Calculated properties

When trigonal lead strontium niobium oxide (Pb3SrNb2O9) (P-3m1) is calculated with DD-RSH-CAM, the calculated bandgap is 4.75 eV. When monoclinic CaCdClIO2Pb (Cm) is calculated with DFT (PBEsol), the calculated bandgap is 2.91 eV. We ran DD-PBE0 on tetragonal cesium barium chloride (CsBaCl3) (P4/mbm) and found that its calculated bandgap is 8.28 eV. When Hf4Mo (R-3m) is calculated with hybrid DFT (HSE06), the calculated bandgap is 0.00 eV. We ran optB88-vdW on monoclinic Cd3SSe2TeZn (Cm) and found that its calculated bandgap is 0.48 eV. We ran AM05 on rhombohedral As4Ga5N (R3m) and found that its calculated bandgap is 0.00 eV. When rhombohedral zinc nitride (R-3c) is calculated with hybrid DFT (HSE06), the calculated bandgap is 0.96 eV. Experimentally, Zn3N2 (cubic anti-bixbyite, Ia-3) has a band gap of 1.15 eV (film, optical transmittance and reflectance). When monoclinic Cl2F2Nb (P2/c) (at a pressure of 4.5 GPa) is calculated with hybrid DFT (HSE06), the calculated bandgap is 0.00 eV. When monoclinic lanthanum yttrium molybdenum nitride (LaYMo2N6) (Pm) is calculated with hybrid DFT (HSE06), the calculated bandgap is 2.27 eV. When tetragonal Hf3Fe2Ni intermetallic (P4/mmm) is calculated with vdW-DF2, the calculated bandgap is 0.00 eV. We ran hybrid DFT (HSE06) on rhombohedral beryllium zinc sulfide (BeZnS2) (R3m) (-1.6% isotropic strain within the (0001) plane) and found that its calculated bandgap is 3.71 eV. When TiPtSi (P63mc) (on the lattice of TiCoSi) is calculated with HSEsol, the calculated bandgap is 0.00 eV. We ran rVV10 on H2P2ZrO6 (P-3m1) and found that its calculated bandgap is 4.17 eV. When monoclinic F5Li2MoO (Cm) is calculated with vdW-DF2, the calculated bandgap is 1.17 eV. We ran evGW0@r²SCAN on orthorhombic BO2SeY (Cmc2_1) and found that its calculated bandgap is 4.48 eV. Experimentally, it has a band gap of 3.45 eV (optical). We ran RS-DDH on trigonal NOP (P3_2) and found that its calculated bandgap is 8.40 eV.